Calculated properties

GeSi<sub>3</sub> (P2/m, No. 10), (100)-oriented surface, H-terminated 19.2 Å slab
functional: HSE06@PBE
calculated direct gap E<sub>g</sub>,dir: 1.496 eV

zinc-blende ZnS (F-43m), (110) surface, 9.5 Å film
functional: DFT (PBEsol)
calculated direct gap E<sub>g</sub>,dir: 2.393 eV
experiment: bulk ZnS (cubic, F-43m): band gap 3.68 eV (298 K)

YScN<sub>2</sub> (P4/mmm, No. 123), (110)-oriented surface, 9.4-Å-thick slab
functional: hybrid DFT (HSE06)
calculated direct gap E<sub>g</sub>,dir: 1.065 eV

ZrO2 (Pca21), (010) surface, 15.3 Å film
functional: HSE06@PBE
calculated direct gap E<sub>g</sub>,dir: 5.146 eV
experiment: bulk ZrO2 (monoclinic, P21/c): smallest direct gap 5.3 eV (electron energy loss spectroscopy)

AlBiO<sub>3</sub> (R-3, No. 148), (11-20)-oriented surface, 7.6-Å-thick slab
functional: DFT (PBEsol)
calculated direct gap E<sub>g</sub>,dir: 2.608 eV

HfZrS2Se2 (Cm)
functional: DFT (LDA)
calculated direct gap E<sub>g</sub>,dir: 0.344 eV

lead monosulfide (PbS), (001)-cut slab, thickness ~15 Å, Sn replacing the outermost Pb atoms
functional: hybrid DFT (HSE06)
calculated direct gap E<sub>g</sub>,dir: 0.947 eV

ScAgBr4 (P2/m), sheet, 1 layer
functional: PBE+D3(BJ)
calculated direct gap E<sub>g</sub>,dir: 1.338 eV

WMoSe<sub>4</sub> (Pmmn, No. 59), 2D form, number of layers: 2
functional: HSEsol
calculated direct gap E<sub>g</sub>,dir: 1.857 eV
experiment: bulk WMoSe4 (alloy, P63/mmc): smallest direct gap 1.56 eV (optical absorption at room temperature)

GaAl3O6 (R-3), (11-20) surface, 4.8 Å film
functional: DFT (PBEsol)
calculated direct gap E<sub>g</sub>,dir: 2.975 eV
experiment: GaAl3O6 (alloy, R-3c): band gap 7.88 eV (film, XPS energy-loss onset)

Sc<sub>4</sub>AlInN<sub>6</sub> (C2/m, No. 12)
functional: HSEsol
calculated direct gap E<sub>g</sub>,dir: 2.779 eV

Ge4H, sheet, with Br for the outermost H
functional: HSEsol
calculated direct gap E<sub>g</sub>,dir: 0.848 eV